{"compound": "fluorite cadmium(II) fluoride", "system": "under biaxial strain of +2.4% in the (111) plane", "method": "GW (G₀W₀@LDA)", "calculated minimum direct band gap [eV]": 6.202, "lab value": "unstrained CdF2 (Fm-3m): smallest direct gap 8.4 eV"}
{"compound": "SnGeSi10", "space_group": "Cm", "system": "-3% biaxial strain in the (100) plane, other dimensions held", "method": "DFT (PBE)", "hole effective mass (harmonic mean over directions) [mₑ]": 0.211, "strain energy [meV/atom]": 27.31, "mean biaxial stress (tension positive) [GPa]": -7.044}